Computed values

Q: What does PET-MAD-S 1.6 (machine-learned potential) give for In2GeTe (space group #122) ((001) biaxial strain, ε_∥ = +1.6%, ε_⊥ = 0)?
A: The lowest zone-center optical phonon frequency (negative if imaginary) is 42.78 1/cm.

Q: What does r²SCAN give for KH2SI (space group #51)?
A: The lowest zone-center optical phonon frequency (negative if imaginary) is 25.62 1/cm, the mean electronic dielectric constant ε_∞ is 2.538 and the direction-averaged n(0) is 1.593.

Task: estimate the r²SCAN result for PdPt3Al8 (space group #221).
Answer: B_0 138 GPa

Task: estimate the HSE result for TaVIr6Al4 (space group #139) (uniaxial [001] strain of +2.4%).
Answer: mean atomic volume 14 Å3/atom

Q: What does GGA-PBEsol give for Cd2HgZnTe4 (space group #115)?
A: The stiffness matrix element C13 is 37.04 GPa, the stiffness matrix element C33 is 56.54 GPa, the stiffness matrix element C44 is 21.62 GPa, the polycrystalline Poisson's ratio ν (Hill average) is 0.338, the polycrystalline P-wave velocity is 3.183 km s⁻¹ and the v_t (polycrystal) is 1.575 km s⁻¹.

Q: What does LDA give for NbRhCo2Ni2 (space group #44) (remark: doubtful)?
A: The E_f is -0.2 eV atom⁻¹.

Task: estimate the PET-OMAD-S (machine-learned potential) result for AlB4N5 (space group #82) (under an applied pressure of 6 GPa).
Answer: mean atomic volume 7 Å3/atom

Task: estimate the GGA-PBEsol result for rhombohedral Al4C3 (space group R-3m) (+3% uniaxial strain along [11-20]).
Answer: strain energy 8.370 meV per atom and tension-positive uniaxial stress 7.785 GPa

Task: estimate the HISS result for SnGe (space group #156).
Answer: computed E_g^dir 0.420 eV

Task: estimate the r²SCAN result for GaAl3P2Sb2 (space group #115) (uniaxial [001] strain of -1%).
Answer: lowest zone-center optical phonon frequency (negative if imaginary) 57.83 1/cm

Q: What does SCAN give for Ti2PtPd (space group #65) (remark: doubtful: it includes the strain energy of another functional's geometry)?
A: The E_f is -0.9 eV atom⁻¹.

Q: What does r²SCAN give for PtPbBiO6 (space group P312) (-1.2% biaxial strain in the (0001) plane)?
A: The mean atomic volume is 14 Å3/atom.

Task: estimate the r2SCAN+SOC result for SrPdCd (space group #187) (remark: doubtful).
Answer: ⟨v_F⟩ 6.598 10⁵ m/s

Q: What does GGA-PBEsol give for Rh2CuAl (space group #225) (remark: without LO-TO splitting)?
A: The ω_max(Γ) is 308 1/cm.

Q: What does GGA-PBEsol give for Ba2CaZn3O3S3 (space group #146)?
A: The mean atomic volume is 19 Å3/atom.

Task: estimate the GGA-PBEsol result for Ga4CO4 (space group #82) (uniaxial [110] strain of +1%) (remark: without LO-TO splitting).
Answer: ω_max(Γ) 754 1/cm

Task: estimate the r²SCAN result for zinc silicon nitride (space group #122) ((110) biaxial strain, ε = +2%).
Answer: lattice strain Δd/d_0 of the (110) planes -1.133 %

Q: What does r2SCAN+SOC give for LaCeIr2Ga6 (space group #38) ((001) biaxial strain, ε = +2%)?
A: The density of states within about 0.2 eV of the Fermi energy is 0.977 states/eV per atom, the strain energy is 4.598 meV per atom and the average in-plane stress (σ_xx + σ_yy)/2 (tensile > 0) is 1.851 GPa.

Task: estimate the GGA-PBEsol result for In5ScN6 (space group #157).
Answer: mean atomic volume 15 Å3/atom

Task: estimate the WC result for BaRaCaSO6 (space group F-43m).
Answer: computed E_g^dir 2.981 eV

Task: estimate the rVV10 result for BiSBr (space group P21/m).
Answer: mean atomic volume 31 Å3/atom
In experiments on BiSBr (Pnma), the volume is 26.00 Å³/atom (diffraction).

Task: estimate the HSE06+D3(BJ) result for WMo3S8 (space group #187) ([1-100], [0001] shear strain component = +1.12%).
Answer: lowest zone-center optical phonon frequency (negative if imaginary) 25.47 1/cm

Q: What does AM05 give for aluminum niobate (space group #216)?
A: The ε_s is 4.
Experiment gives AlNbO4 (C2/m) a static permittivity of 12 (ceramic, at microwave frequency).

Q: What does DD-RSH-CAM give for Sr3Sc2Ag2O5Se2 (space group #139)?
A: The computed E_g^dir is 2.976 eV.
Experiment gives it a band gap of 2.4 eV (polycrystal, 295 K, diffuse reflectance).

Q: What does r2SCAN+SOC give for Ta3Sn2PbSe6 (space group #189)?
A: The mean atomic volume is 24 Å3/atom.

Task: estimate the rVV10 result for Sn2OFBr (space group Cmme).
Answer: average electron effective mass 0.32 m_e

Task: estimate the HISS result for TaAu (space group #123) (in the unit cell of TaPt).
Answer: computed E_gap 0.0 eV

Q: What does GGA-PBEsol give for LaPt4Zn2 (space group I4/mmm)?
A: The stiffness matrix element C33 is 257.0 GPa, the stiffness matrix element C44 is 27.89 GPa, the polycrystalline Poisson's ratio ν (Hill average) is 0.408, the polycrystalline P-wave velocity is 3.731 km s⁻¹, the v_t (polycrystal) is 1.473 km s⁻¹ and the elastic Debye temperature θ_D is 193.3 K.

Task: estimate the PET-OMAD-S (machine-learned potential) result for W3Mo (space group #123).
Answer: mean atomic volume 16 Å3/atom

Task: estimate the HISS+SOC result for Cs4TeSe (space group #123).
Answer: stiffness matrix element C33 21.16 GPa, stiffness matrix element C44 4.29 GPa, polycrystalline Poisson's ratio ν (Hill average) 0.320, polycrystalline P-wave velocity 2.239 km s⁻¹, v_t (polycrystal) 1.151 km s⁻¹ and elastic Debye temperature θ_D 101.4 K

Task: estimate the HSE06+BSE result for MgCN2 (space group R-3m) (+1% biaxial strain in the (11-20) plane).
Answer: binding energy E_bind of the lowest momentum-direct exciton 1.485 eV and refractive index at 589 nm including excitonic effects 1.920

Q: What does AM05 give for ScPt2Sn (space group #123)?
A: The density of states within about 0.2 eV of the Fermi energy is 0.496 states/eV per atom and the ⟨v_F⟩ is 5.228 10⁵ m/s.